DFT results

Q: What does HSE06 hybrid DFT give for orthorhombic Ag2HgSnS2Te2 (Fmm2, #42)?
A: The calculated minimum direct band gap is 0.338 eV.

Task: estimate the HISS result for hexagonal CaInSn (P63/mmc, #194) (at 1 gigapascals).
Answer: average volume per atom 26.2 Å3/atom

Q: What does RPA@r²SCAN give for hexagonal AuS (P63/mmc, #194)?
A: The relative energy vs. the P21/c polymorph is 385.6 meV atom⁻¹.

Q: What does r²SCAN+D3(BJ) give for β-V2O5 (P21/m) (+1% uniaxial strain along [010])?
A: The d_max from O to its first coordination shell is 1.885 Å and the mean transverse normal strain is -0.479 %.

Task: estimate the r²SCAN+rVV10 result for trigonal ordered PbZnSe0.5Te1.5 (P3m1, #156).
Answer: electron effective mass 0.41 m_0

Q: What does SCAN0 give for orthorhombic CSe (Pnma, #62) (at 0.5 gigapascals)?
A: The strong-absorption onset (α = 10 μm⁻¹) is 4.901 eV and the imaginary refractive index (589 nm) is 0.000.

Q: What does r2SCAN meta-GGA give for tetragonal ordered Hf2Mo0.5W0.5Pb (P4/mmm, #123) (under biaxial strain of +2% in the (100) plane)?
A: The average volume per atom is 20.7 Å3/atom.

Task: estimate the HSE06 hybrid DFT result for orthorhombic Cd2MnPN4 (Amm2, #38) (using the Zn2MnPN4 cell parameters).
Answer: net magnetic moment μ 0.00 μ_B/atom

Task: estimate the PBEsol+DMFT result for trigonal Fe9Al2Pt (P-3m1, #164).
Answer: largest screened d-shell local moment in the paramagnetic phase 1.824 Bohr magnetons, maximum short-time (τ = 0) d-shell moment 2.382 Bohr magnetons and quasi-particle mass in units of the bare band mass 4.651

Q: What does PET-OMat-S (machine-learned potential) give for RuPtCuAl3 (Cmmm)?
A: The heat of formation is -0.65 eV per atom.

Task: estimate the PET-OMat-S (machine-learned potential) result for Ni4Co4Si3Ge (Pm).
Answer: incompressibility 200 GPa

Task: estimate the PET-OMat-S (machine-learned potential) result for tetragonal ordered NiGe0.5Si0.5 (P4/nmm, #129) (under biaxial strain of -3% in the (001) plane).
Answer: strain energy 16.95 meV atom⁻¹ and average in-plane stress (tensile positive) -7.453 GPa

Task: estimate the SevenNet-l3i5 (machine-learned potential) result for cubic Tl2SnBr6 (Fm-3m, #225).
Answer: lowest optical-branch frequency at the BZ center (negative for an imaginary mode) -33.03 1/cm

Q: What does GGA-PBEsol give for tetragonal BaZrN2 (I-42d, #122)?
A: The lowest optical-branch frequency at the BZ center (negative for an imaginary mode) is 101.6 1/cm, the mean electronic dielectric constant ε_∞ is 6.993, the n_∞ (orientational average) is 2.644 and the birefringence (n_e − n_o) is -0.152.

Q: What does GW (G₀W₀@PBE) give for Rb2Pb2AsP (R3m) (on the lattice of Cs2Pb2AsP)?
A: The calculated bandgap energy is 0.51 eV.

Task: estimate the r²SCAN+rVV10 result for FrAgSnCl2F4 (C2) (+0.8% biaxial strain in the (001) plane).
Answer: strain energy 0.324 meV atom⁻¹ and average in-plane stress (tensile positive) 0.245 GPa

Task: estimate the HSE06 hybrid DFT result for AsSe2 (P-3m1).
Answer: DOS within ~0.2 eV of E_F 0.517 states/eV per atom

Q: What does GGA-PBEsol give for rhombohedral Li3SbS3 (R-3, #148) (under biaxial strain of +2% in the (0001) plane)?
A: The average volume per atom is 20.3 Å3/atom.

Task: estimate the r2SCAN meta-GGA result for AgInSn (C2/m) (+1% uniaxial strain along [001]).
Answer: calculated bandgap energy 0.00 eV

Task: estimate the r2SCAN meta-GGA result for cubic Ta3Sn (Pm-3n, #223) ((110)-plane biaxial strain: +2%, cell clamped out of plane).
Answer: DOS within ~0.2 eV of E_F 1.032 states/eV per atom, strain energy 17.64 meV atom⁻¹ and average in-plane stress (tensile positive) 7.322 GPa

Q: What does HSE06 hybrid DFT give for Nb8Pb (I4/mmm)?
A: The heat of formation is 0.02 eV per atom.

Q: What does r2SCAN meta-GGA give for monoclinic ordered ZnS0.4Se0.4Te0.2 (C2/m, #12)?
A: The average volume per atom is 19.5 Å3/atom.

Task: estimate the r²SCAN+D3(BJ)-ATM+SOC result for orthorhombic La3Pd4Cd4 (Immm, #71) (remark: doubtful: it includes the strain energy of another functional's geometry).
Answer: heat of formation -0.66 eV per atom

As measured, Ag2CdSiS4 (Pmn21) has a = 7.957 Å (single crystal, 294 K, single-crystal X-ray diffraction, on the paper's own axes).
Q: What does r2SCAN meta-GGA give for wurtz-stannite Ag2CdSiS4?
A: The a-axis lattice constant is 7.647 Å, the b-axis lattice constant is 7.034 Å, the c-axis lattice parameter is 6.606 Å, the calculated density is 4.528 g cm⁻³ and the mean NN distance is 2.279 Å.

Q: What does rVV10 give for C16H6F4N2O2 (P21/c) (at 2 GPa) (remark: doubtful)?
A: The hole effective mass (harmonic mean over directions) is 3.631 m_0.

Task: estimate the r2SCAN meta-GGA result for monoclinic AgAlSnS4 (C2, #5) (using the AgAlGeS4 cell parameters).
Answer: calculated minimum direct band gap 1.361 eV

Task: estimate the r2SCAN meta-GGA result for monoclinic Hf2TiMoO8 (C2/m, #12).
Answer: heat of formation -3.25 eV per atom

Q: What does CAM-B3LYP give for rhombohedral Pb2BiI (R-3m, #166) (remark: doubtful: it relaxed to a cell whose proportions differ from the given one's by over 8%)?
A: The calculated minimum direct band gap is 1.230 eV.

In the lab, In0.5Al0.5P (alloy, F-43m) shows a smallest direct gap of 2.61 eV (film, 6e+17 carriers per cm³, p-type cladding layer in laser structure, photoreflectance).
Q: What does GW (G₀W₀@PBE) give for tetragonal ordered In0.5Al0.5P (P-4m2, #115) (+1% strain applied along the [001] axis)?
A: The calculated minimum direct band gap is 2.465 eV.

Task: estimate the r2SCAN meta-GGA result for Cs4CdSc2Cl12 (R-3m) (+2.25% shear strain between [11-20] and [1-100]) (remark: doubtful).
Answer: electron effective mass 2.39 m_0

Task: estimate the r2SCAN meta-GGA result for Au5Zn (P-62m) (-1% uniaxial strain along [0001]).
Answer: average volume per atom 17.0 Å3/atom

Task: estimate the TPSS result for cubic Ba3IrO6 (Fm-3m, #225).
Answer: DOS within ~0.2 eV of E_F 0.231 states/eV per atom, spin polarisation of the electronic states near the Fermi level 74.55 % and largest local spin magnetic moment μ_spin 1.597 Bohr magnetons